Within r²SCAN, tetragonal KLiF2 (P4/mmm, #123) is found to have a formation energy of -2.93 eV per atom.

orthorhombic Ta4NiB4H (Immm, #71) was studied in r²SCAN, where its volume equals 10.2 Å³ per atom.

orthorhombic PrCo5P3 (Cmcm, #63) was studied in PBE (remark: 4f moments left out), where its magnetic moment equals 0.00 μB per atom.

tetragonal GdBi2O4Br (P4/mmm, #123) was studied in r2SCAN+rVV10, where its density equals 8.60 g/cm³, its energy above competing phases equals -90 meV/atom and its cohesive energy equals 4.98 eV/atom.

CsCl-type YRh was studied in PBE, where its magnetic moment equals 0.00 μB per atom.

Within PBE, rhombohedral SrAg4As2 (R-3m, #166) is found to have a magnetic moment of 0.00 μB per atom.

LiLuPtGe (F-43m) was studied in PBE, where its volume equals 16.9 Å³ per atom.

Within PBE, rhombohedral RuRh2Pd5 (R-3m, #166) is found to have a computed band gap of 0.00 eV.

In the lab, WSeS (Janus 2H-type monolayer, P3m1) shows a highest zone-centre phonon of 420 cm⁻¹ (monolayer, 298 K, Raman). Within r2SCAN+D4, harmonic, rhombohedral tungsten sulfide selenide (WSeS) (R3m, #160) is found to have a lowest optical phonon at Γ (negative if imaginary) by r2SCAN of 205 cm⁻¹, a highest phonon at Γ without the LO shift by r2SCAN of 423 cm⁻¹, a lowest phonon among the waves that double the cell (negative if imaginary) by r2SCAN of 22 cm⁻¹, a most imaginary phonon (negative, or 0 if there is none) by r2SCAN of 0 cm⁻¹, a top of the phonon spectrum by r2SCAN of 423 cm⁻¹ and a mean phonon frequency by r2SCAN of 236 cm⁻¹.

Within r2SCAN+U, melilite Sr2CoSi2O7 is found to have a formation energy of -3.02 eV per atom.

Within HSE06, monoclinic Li2CuN (C2/m, #12) is found to have a computed band gap of 0.65 eV.

Within HSE06, monoclinic LiCaAgC4 (C2, #5) is found to have a computed band gap of 4.08 eV.

Within PBE, cubic Ca7YIr2 (Fd-3m, #227) is found to have a formation energy of -0.13 eV per atom.

Within HSE06, hexagonal BaCuBi (P6_3/mmc, #194) is found to have a computed band gap of 0.24 eV.

Within HSEsol, NiAs-type magnesium polonide is found to have a formation energy of -0.75 eV per atom.

Within r2SCAN+rVV10, tetragonal NaMnP (P4/nmm, #129) is found to have a computed band gap of 0.83 eV.